First-principles data

At the SCAN level, the Na-Rh compound Na$_{2}$Rh (Fm-3m) shows a volume of 27.5 Å³/atom.
At the DFT-LDA level, Ga6P5As (Pmm2) shows a volume of 20.0 Å³/atom.
At the r2SCAN meta-GGA level, In$_{2}$C$_{3}$N$_{6}$ (R-3c) shows a volume of 14.1 Å³/atom.
In the lab, unstrained AlCu (C2/m) shows a volume of 14.03 Å³/atom (diffraction). According to r2SCAN meta-GGA, the Al-Cu compound AlCu (P6/mmm) ([1-100] axis strained uniaxially by -2.4%) has a volume of 14.8 Å³/atom.